Within DFT (PBE), Al$_2$CS [#160] (uniaxially strained by -1% along [1$\bar{1}$00]) is found to have an energy relative to the unstrained cell of 1.026 meV/atom and a uniaxial stress, positive in tension of -1.874 GPa. Within revPBE, vanadium tantalum tungsten carbide (V$_2$TaWC$_4$) [#12] is found to have a density of states within about 0.2 eV of the Fermi level of 0.438 states/eV per atom. ZrCuAl$_2$ intermetallic [#129] was studied in DFT (PBEsol), where its density equals 5.307 g/cm³, its mean distance to the nearest neighbour equals 2.705 Å, its lattice constant a equals 4.006 Å, its lattice constant c equals 8.140 Å and its mean distance from the Al site to its first shell of neighbours equals 2.820 Å. Fe4Co8ZnGe3 [R-3m] was studied in DFT (PBE), where its net moment equals 1.35 μB per atom. antifluorite dilithium oxide (+2.4% (001) biaxial strain) was studied in SevenNet-l3i5 (machine-learned potential), where its energy relative to the unstrained cell equals 5.927 meV/atom and its mean in-plane stress, positive in tension equals 4.553 GPa. Within DFT-LDA, GeSiP$_2$ [#156] (at 2 GPa) is found to have a mean electron mass of 0.41 electron masses. copper manganese oxide (CuMnO$_2$) [#2] (at 1.5 GPa) was studied in r2SCAN meta-GGA, where its lattice constant a equals 2.869 Å, its lattice constant b equals 3.104 Å, its lattice constant c equals 5.877 Å, its density equals 5.516 g/cm³, its mean distance to the nearest neighbour equals 1.851 Å and its shortest distance from O to its first shell of neighbours equals 1.829 Å. When CuMnO2 (crednerite, C2/m) at ambient pressure is measured, the density is 5.34 g/cm³. When CuMnO2 (P-1) is measured, a = 2.88 Å (2 K, neutron powder diffraction, on the paper's own axes). Within DFT (PBE), rubidium zirconium iron arsenide (RbZrFeAs$_2$) [#119] (ferromagnetic (001) planes stacked antiferromagnetically) (remark: doubtful: it includes the strain energy of another functional's geometry) is found to have an energy relative to the ferromagnetic start of 1.49 meV per Fe atom. ruthenium silicide (RuSi$_2$) [#225] was studied in PET-MAD-S 1.6 (machine-learned potential), where its volume equals 14.8 Å³ per atom. Within MACE-MPA-0 (machine-learned potential), NiPt3Pd2Au2 [Fmm2] (+2.25% biaxial strain in the (010) plane) is found to have a volume of 16.1 Å³ per atom. Within B3LYP, anatase TiO2 [I41/amd] (+2% biaxial strain in the (001) plane, other dimensions held) is found to have a calculated band gap of 3.78 eV. Experiment gives unstrained TiO2 (anatase, I41/amd) a band gap of 3.2 eV. H$_2$CdGeO$_4$ [#6] was studied in DFT (PBE), where its hole mass (harmonic mean over directions) equals 1.528 m_e. γ-elemental iron was studied in r²SCAN+rVV10 (remark: not the ground state), where its density of states within about 0.2 eV of the Fermi level equals 0.805 states/eV per atom, its mean Fermi velocity equals 4.359 10⁵ m/s, its spin polarisation near the Fermi level equals -68.16 % and its largest spin moment on one atom equals 2.846 μB. In the lab, it shows an ordered moment of 0.7 μB (fcc, for Fe, metastable fcc phase). A sheet of BiInSe3 was studied in DFT (PBEsol), where its lowest optical phonon at the zone centre (negative if imaginary) equals 31.89 cm⁻¹. boron antimonide [#186] was studied in PET-OMat-S (machine-learned potential), where its shear modulus (Hill average) equals 82.82 GPa, its Young's modulus (Hill average) equals 194.4 GPa, its elastic constant C11 equals 217.9 GPa, its elastic constant C12 equals 45.41 GPa, its elastic constant C13 equals 32.03 GPa and its elastic constant C33 equals 239.2 GPa. Mg$_5$S$_2$Se$_3$ [#119] was studied in PET-OMat-S (machine-learned potential), where its lowest optical phonon at the zone centre (negative if imaginary) equals 54.95 cm⁻¹. antifluorite dilithium selenide [#225] was studied in GW (G0W0 from PBEsol), where its calculated band gap equals 4.44 eV. Re$_2$SeTe$_3$ [#156] was studied in DFT (PBEsol), where its density of states within about 0.2 eV of the Fermi level equals 0.957 states/eV per atom, its spin polarisation near the Fermi level equals 19.36 % and its largest spin moment on one atom equals 0.337 μB. lanthanum scandium oxide [#164] was studied in DFT (PBEsol) (remark: doubtful: the cell is unstable against strain in DFT), where its elastic constant C11 equals 181.9 GPa, its elastic constant C12 equals 184.7 GPa, its elastic constant C13 equals 100.6 GPa, its elastic constant C33 equals 163.0 GPa and its elastic constant C44 equals 67.51 GPa. Within r2SCAN meta-GGA, divanadium hydride [#141] (-3% (001) biaxial strain) (remark: doubtful) is found to have an energy relative to the unstrained cell of 22.27 meV/atom. vanadium platinum sulfide (VPtS$_4$) [#10] was studied in LAK (remark: doubtful: it includes the strain energy of another functional's geometry), where its energy of formation equals -0.63 eV per atom. Within MACE-MPA-0 (machine-learned potential), Pb5SSe4 [I4/mmm] is found to have an elastic constant C44 of 14.29 GPa, a Poisson's ratio (Hill average) of 0.287, a longitudinal speed of sound in a polycrystal of 3.089 km/s, a transverse speed of sound in a polycrystal of 1.689 km/s and an elastic Debye temperature of 181.2 K. Within rev-vdW-DF2, Ge2BiSbSe5 [R3m] (-0.5% biaxial strain in the (0001) plane) is found to have a calculated band gap of 0.00 eV. Within DFT (PBEsol), MgZnGe$_2$O$_6$ [#146] (at 6 GPa) is found to have a volume of 9.6 Å³ per atom.